crystal & method & density of states within about 0.4 eV of the Fermi level [states/eV per atom] & shear modulus (Hill average) [GPa] & Young's modulus (Hill average) [GPa] & elastic constant C11 [GPa] & elastic constant C12 [GPa] & elastic constant C13 [GPa] & lab value \\
\hline
AlB2-type zirconium boride & DFT-PBEsol & 0.093 & 240.8 & 547.0 & 584.7 & 58.40 & 129.9 & shear modulus = 220 GPa (ceramic, >95% dense), Young's modulus = 500 GPa (298 K, common value for TiB2, ZrB2 and HfB2), C11 = 567.8 GPa (single crystal, 300 K), C12 = 57 GPa (hexagonal), C13 = 120.5 GPa (single crystal, 300 K) \\